Computed values

Formula & Space group & Case & Theory & Remark & Result & observed \\
\hline
ilmenite-type lithium metatantalate & - & - & DFT-PBEsol & doubtful & heat of formation -2.74 eV/atom & LiTaO3 (rhombohedral, R3c): formation enthalpy = -1416 kJ/mol (powder, 298 K, oxide melt solution calorimetry with thermochemical cycle) \\
Cs$_2$AgCuO$_2$ & C2/m, no. 12 & - & DFT-PBE & - & hole conductivity effective mass (directional harmonic mean) 1.334 m₀ & - \\
Be$_2$BVO$_6$ & R3, no. 146 & - & DFT-PBEsol & - & heat of formation -2.39 eV/atom & - \\
Ag$_3$Cu$_3$Sn$_2$ & Pm, no. 6 & - & DFT-PBEsol & - & heat of formation 0.04 eV/atom & - \\
cubic lanthanum manganese oxide & - & at 6 GPa & DFT (LDA) & - & N(E) within ~0.2 eV of E$_F$ 0.264 states/eV per atom; spin polarisation near the Fermi level -27.11 %; largest atomic spin magnetic moment 2.951 μ_B & LaMnO3 (Pnma) at ambient pressure: ordered moment = 3.7 μB (for Mn) \\
InCuOTe & Pmm2, no. 25 & same cell size and shape as ScCuOTe & WC & - & calculated E$_g$ 0.00 eV & - \\
HfZrN & Cmmm, no. 65 & under uniaxial strain of -1% in the [010] direction & DFT-r2SCAN & - & longest N bond length in the first coordination shell 2.256 Å; average strain perpendicular to the loading direction 0.223 % & - \\
18R-zinc monosulfide & - & R3m (form 1) before relaxation & MACE-MPA-0 (machine-learned potential) & - & atomic volume 20.2 Å3/atom & ZnS (10-layer polytype, P63mc): volume = 19.76 Å³/atom (diffraction) \\
Si$_4$Ge$_3$C & P$\bar{4}$3m, no. 215 & biaxial ε$_∥$ = +1%, (111) plane & DFT-PBEsol & - & cell parameter a 5.262 Å; crystal density 3.902 g/cm3; mean distance to the closest neighbouring atom 2.149 Å; smallest first-neighbour distance of germanium 2.366 Å; longest Ge bond length in the first coordination shell 2.382 Å; strain component in the direction normal to (111) -0.441 % & - \\
LaNi$_3$Sn$_2$ & P6/mmm, no. 191 & - & DFT-PBE & - & atomic volume 18.9 Å3/atom & - \\
3C-carborundum & F$\bar{4}$3m, no. 216 & under uniaxial strain of -1.5% in the [001] direction & non-SCC DFTB (tight binding) & - & frequency of the lowest Γ-point optical mode (negative values denote imaginary frequencies) 778.9 cm-1 & - \\
L10 FePt & P4/mmm & +1.6% biaxial strain in the (001) plane & MEAM (force field) & - & atomic volume 13.4 Å3/atom & unstrained FePt (P4/mmm): volume = 13.70 Å³/atom (diffraction) \\